Simulation summary

Sr<sub>5</sub>Sn<sub>2</sub>As<sub>6</sub> (Pbam) / HSE06 / theoretical E<sub>g</sub> 0.68 eV
In2Sb4Se9 (P-3c1) / HSE06+D3 / theoretical E<sub>g</sub> 0.22 eV
InSb<sub>3</sub>Te<sub>6</sub> (P2<sub>1</sub>/m) / r²SCAN+rVV10 / theoretical E<sub>g</sub> 0.27 eV
CdSe (P63mc) / HSE06 / theoretical E<sub>g</sub> 1.49 eV [observed: CdSe (phase not stated): band gap = 1.7 eV (n-type electrode)]
SrSn2O5 (Pbam) / DD-RSH-CAM with spin-orbit coupling / theoretical E<sub>g</sub> 5.15 eV
SrGeN (P4/nmm) / TASK / theoretical E<sub>g</sub> 0.00 eV
lead selenide (PbSe) (Cmcm) / HSE06 / theoretical E<sub>g</sub> 1.33 eV [observed: PbSe (phase not stated): band gap = 0.27 eV (300 K, direct, at L point)]
ordered Sr<sub>0.25</sub>Ca<sub>0.75</sub>O (Pm-3m) / r²SCAN0 / theoretical E<sub>g</sub> 6.11 eV
Mg<sub>2</sub>Sn<sub>2</sub>SbP<sub>3</sub> (C2) / HSE06 / theoretical E<sub>g</sub> 1.54 eV
Y2(CN2)3 (R-3c) / HSE06 / theoretical E<sub>g</sub> 5.23 eV
Hg4SeS3 (R3m) / r2SCAN / theoretical E<sub>g</sub> 0.00 eV
GdBiO<sub>3</sub> (R-3) / r2SCAN / theoretical E<sub>g</sub> 3.13 eV [observed: GdBiO3 (fluorite-type cubic, Fm-3m): band gap = 2.25 eV (powder, UV-Vis diffuse reflectance)]
SmAlO3 (Pnma) / PBE0 (remark: 4f levels left out) / theoretical E<sub>g</sub> 7.11 eV
TiNbSbO<sub>6</sub> (Cc) / DD-r²SCANH with spin-orbit coupling / theoretical E<sub>g</sub> 3.85 eV
MgZn4O5 (P3m1) / HSE06 / theoretical E<sub>g</sub> 2.73 eV [observed: Zn0.8Mg0.2O (alloy, wurtzite, P63mc): optical gap = 3.75 eV (film, 300 K, nominal composition, Mg fraction 0.1725 by EDX, Tauc plot of absorption)]
Mo2TeSe3 (P3m1) / HSE06 / theoretical E<sub>g</sub> 1.09 eV [observed: Mo2TeSe3 (alloy, P63/mmc): optical gap = 1.42 eV (1 layer, photoluminescence peak)]